Computed values

| crystal | space group | case | lab value | functional | V/N [Å3/atom] |
|---|---|---|---|---|---|
| IrRuO₅ | C222₁ | - | - | r²SCAN+rVV10 | 10.4 |
| AgCa₄O₅ | I4/m | - | - | DFT (r2SCAN) | 13.5 |
| ZrSc₃N | P6₃/mmc | - | - | DFT (r2SCAN) | 19.1 |
| Cu₂CaO₃ | C2/c | - | - | r²SCAN+U | 11.5 |
| Fe₈O₁₅H₆ | C2 | - | - | r²SCAN+U+rVV10 | 9.0 |
| FeSrBa₂N₃ | C2/m | - | - | DFT (r2SCAN) | 18.6 |
| V₂BaSb₂ | Pnma | - | - | DFT (r2SCAN) | 28.6 |
| antiperovskite ZnCo₃C | - | - | - | DFT (PBEsol) | 10.0 |
| AgOF | P-1 | - | - | DFT (r2SCAN) | 15.0 |
| CuP | P-1 | no spin | - | r²SCAN+rVV10 | 15.4 |
| V₄C₃N | R3̄m | - | - | DFT (r2SCAN) | 8.8 |
| Co₂Li₂Na₂K₂O₅ | P4₂/mnm | - | - | r²SCAN+U | 13.8 |
| Nb₁₁MnO₁₂ | I4/mmm | - | - | DFT (r2SCAN) | 12.4 |
| Bi₂O₃ | C2/c | - | Bi2O3 (P-421c): volume 16.91 Å³/atom (diffraction) | DFT (r2SCAN) | 15.9 |
| Rh₄MnCu₃O₉ | P6̄m2 | - | - | r²SCAN+U | 11.5 |
| PdHf₅Ca | Cmcm | - | - | DFT (r2SCAN) | 22.1 |
| Be₂Zn₂MgTe₅ | P4̄m2 | - | - | r²SCAN+rVV10 | 26.7 |
| SbTe₃ | R3̄m | - | - | r²SCAN+rVV10 | 31.3 |
| YFeO₆As | P1̄ | - | - | r²SCAN+U+rVV10 | 11.2 |
| VNb₂O₇ | P2₁/c | - | - | r²SCAN+U+rVV10 | 11.2 |
| Ge3MoSe6 | P3m1 | - | - | r²SCAN+rVV10 | 23.3 |
| Al₂CuSbO₆ | P1̄ | - | - | r²SCAN+rVV10 | 10.4 |
| Ga₃ScO₆ | Pna2₁ | - | - | DFT (r2SCAN) | 10.7 |
| Pd₂NiO₅ | Cc | - | - | r²SCAN+U | 10.6 |
| Sn₂Fe₆C | P3̄m1 | - | - | DFT (r2SCAN) | 13.0 |
| Cu3NiO6 | R-3 | - | - | r²SCAN+U | 9.3 |
| Fe₇WC | I4̄m2 | - | - | DFT (r2SCAN) | 11.4 |
| Ga₉W | P4/nmm | - | - | DFT (r2SCAN) | 18.8 |
| SrC₃ | C2/m | - | - | r²SCAN+rVV10 | 15.3 |
| Ni₃WP₄ | P6̄m2 | - | - | r²SCAN+rVV10 | 12.8 |
| NbIn₂Zn₂N₅ | P1 | - | - | DFT (r2SCAN) | 13.7 |
| InZr2SiN5 | Cm | - | - | DFT (r2SCAN) | 12.3 |